First-principles data

We ran GGA-PBEsol on Sr2MnO2F2 in I4/mmm (remark: not the ground state; doubtful: the run may have ended in a false, metastable or unconverged electronic or spin state) and found that its magnetic moment per atom is 0.47 Bohr magnetons per atom.

We ran GGA-PBEsol on Hg2Be3S4Se in R3m, No. 160 and found that its Hill shear modulus is 28.17 GPa, its Young's modulus (Voigt–Reuss–Hill average) is 74.62 GPa, its elastic stiffness constant C11 is 94.45 GPa, its elastic stiffness constant C12 is 43.94 GPa, its elastic stiffness constant C13 is 53.76 GPa and its elastic stiffness constant C33 is 175.3 GPa.

We ran r²SCAN on WTi4 in C2/m, No. 12 (using the WMo4 cell parameters) and found that its computed bandgap energy is 0.00 eV.

When ordered Zr0.5Ti1.5N in Imma, No. 74 (at 2 gigapascals) is calculated with GGA-PBEsol, the lowest optical phonon frequency at Γ (imaginary shown as negative) is 68.22 cm-1.

We ran HSE on Ta2SiC in Immm and found that its volume per atom is 14.6 A^3/atom.

Experimentally, CsPbI3 (Pnma) has a volume of 44.39 Å³/atom (293 K, diffraction). When black orthorhombic CsPbI3 is calculated with r²SCAN+rVV10, the volume per atom is 44.4 A^3/atom.

When Sc4Se3SCl4 in Fmm2 is calculated with SevenNet-l3i5+D3(BJ) (machine-learned potential), the lowest optical phonon frequency at Γ (imaginary shown as negative) is 68.88 cm-1.

When Pt2IrGe in Fmmm, No. 69 is calculated with PET-OMat-S (machine-learned potential), the lowest optical phonon frequency at Γ (imaginary shown as negative) is 26.42 cm-1.

When CaCu in Cmcm, No. 63 is calculated with vdW-DF-cx, the volume per atom is 22.9 A^3/atom.

When BaAg2SnS2Se2 in C2 (+1% biaxial strain in the (001) plane) is calculated with TM, the computed minimum direct band gap is 0.661 eV.

When Ni3In2Ge in P6/mmm, No. 191 is calculated with RPA@r²SCAN, the ΔHf is -0.15 eV per atom.

We ran GFN1-xTB (tight binding) on B3N2P in I-4m2, No. 119 (at 20 gigapascals) and found that its volume per atom is 7.3 A^3/atom.

We ran HSEsol on LuScTa2O8 in C2, No. 5 (using the YLuTa2O8 cell parameters) and found that its computed minimum direct band gap is 5.485 eV.

We ran Hartree-Fock on InAl2GaAsBi3 in Pm, No. 6 and found that its volume per atom is 31.6 A^3/atom.

We ran rVV10 on TiNBr in R-3m, No. 166 ([11-20] axis strained uniaxially by -1%) and found that its computed bandgap energy is 0.52 eV.

We ran GGA-PBEsol on Ga3Al2As3P2 in Cm, No. 8 ([001], [010] shear strain component = +2.25%) (remark: without LO-TO splitting) and found that its highest optical phonon frequency at Γ is 426 cm-1.